Computed values

HSE12s predicts that Ni<sub>7</sub>PtMnFe<sub>3</sub> (Pmmm, #47) (remark: doubtful: the cell isn't fully relaxed) has a volume of 13 Å³ per atom.

MACE-MPA-0 (machine-learned potential) gives trirutile VTa<sub>2</sub>O<sub>6</sub> (biaxial ε<sub>∥</sub> = +1%, (100) plane) (remark: not the ground state) a volume of 12 Å³ per atom. Experiment gives unstrained VTa2O6 (P42/mnm) a volume of 11.05 Å³/atom (diffraction).

HSE06 predicts that RuK<sub>2</sub>O<sub>2</sub>F<sub>4</sub> (C2/m, #12) (remark: doubtful: two programs disagree under PBEsol) has a volume of 15 Å³ per atom.

Stillinger-Weber (force field) gives Hg<sub>3</sub>Zn<sub>2</sub>S<sub>2</sub>Te<sub>3</sub> (Cm, #8) a volume of 28 Å³ per atom.

PET-OMat-S (machine-learned potential) gives TaNb<sub>5</sub>C<sub>3</sub>N<sub>3</sub> (P3m1, #156) a volume of 11 Å³ per atom.

PET-OMat-S (machine-learned potential) gives In3AlSb4 (Amm2) a volume of 35 Å³ per atom.

PBEsol predicts that In<sub>4</sub>PBi<sub>2</sub>Sb (I-4, #82) has a volume of 33 Å³ per atom.

PBEsol predicts that Rh<sub>4</sub>V<sub>4</sub>As<sub>3</sub>P (Pm, #6) has a volume of 14 Å³ per atom.

MEAM (force field) predicts that AlNiTi<sub>6</sub> (Pm-3, #200) has a volume of 16 Å³ per atom.

PBEsol gives WRu2Zn (Fm-3m) a volume of 14 Å³ per atom.

r²SCAN gives In3Al2N2As3 (R3m) (+2.4% biaxial strain in the (0001) plane) a volume of 21 Å³ per atom.

rev-vdW-DF2 gives ZrPt<sub>3</sub>TeSe<sub>7</sub> (P3m1, #156) a volume of 22 Å³ per atom.

PBEsol gives Al<sub>3</sub>Fe<sub>2</sub>Ce (P6/mmm, #191) (remark: not the ground state) a volume of 16 Å³ per atom.

HSE06 gives Hg<sub>4</sub>Mg<sub>3</sub>Se<sub>2</sub>Te<sub>5</sub> (R3m, #160) a volume of 33 Å³ per atom.

MACE-MPA-0 (machine-learned potential) predicts that MnZnGa4O8 (F-43m) (-1% biaxial strain in the (111) plane) has a volume of 11 Å³ per atom.

LDA gives Sn<sub>3</sub>GeSe<sub>4</sub> (R3m, #160) (under uniaxial strain of +0.5% in the [0001] direction) a volume of 25 Å³ per atom.

r2SCAN+D3(BJ) gives TiVIr6 (P-6m2) (at 5 GPa) a volume of 14 Å³ per atom.

HSE06+D3(BJ) gives cubic PdSe<sub>2</sub> a volume of 19 Å³ per atom. When PdSe2 (Pbca) is measured, the volume is 21.20 Å³/atom (diffraction).

r²SCAN predicts that Lu3CuO6 (P-1) (+1.5% uniaxial strain along [010]) has a volume of 12 Å³ per atom.

rMS-RPBEl predicts that CoNaRb<sub>2</sub>H<sub>6</sub> (P-3m1, #164) has a volume of 18 Å³ per atom.

PBEsol gives Zn<sub>4</sub>CoMgO<sub>6</sub> (P3, #143) a volume of 12 Å³ per atom.

PBEsol predicts that FeMgLiO<sub>3</sub> (Imm2, #44) (under uniaxial strain of +0.75% in the [001] direction) (remark: doubtful: it relaxed to a cell whose proportions differ from the given one's by over 8%) has a volume of 9 Å³ per atom.

SevenNet-l3i5 (machine-learned potential) predicts that Al<sub>3</sub>Co<sub>4</sub>W (I4/mmm, #139) has a volume of 12 Å³ per atom.

r2SCAN-L gives PtCo (R-3m, #166) (P = 10 GPa) a volume of 13 Å³ per atom. When PtCo (P4/mmm) at ambient pressure is measured, the volume is 13.34 Å³/atom (diffraction).

PBEsol predicts that Ag$_{2}$CeN$_{2}$ (P$\bar{3}$m1, No. 164) (under biaxial strain of +1.2% in the (0001) plane) has a volume of 15 Å³ per atom.

HSE12s predicts that Mo<sub>6</sub>NbTa<sub>2</sub> (C2/m, #12) has a volume of 16 Å³ per atom.

MACE-MPA-0 (machine-learned potential) predicts that Mo<sub>7</sub>W (Fm-3m, #225) has a volume of 16 Å³ per atom.

HSE06 predicts that Zn<sub>4</sub>HgMg<sub>3</sub>Se<sub>8</sub> (P3m1, #156) (biaxial ε<sub>∥</sub> = -2%, (0001) plane) has a volume of 24 Å³ per atom.

HSE06 predicts that Al<sub>4</sub>CdSb<sub>4</sub>Se (R3m, #160) (under uniaxial strain of +2.4% in the [11-20] direction) has a volume of 30 Å³ per atom.

LDA gives SnAu<sub>6</sub>Pd (I4/mmm, #139) a volume of 17 Å³ per atom.

PBEsol gives TlHF2 (P63/mmc) a volume of 19 Å³ per atom.

MACE-MPA-0 (machine-learned potential) predicts that Pt<sub>2</sub>Pd (C2/m, #12) has a volume of 16 Å³ per atom.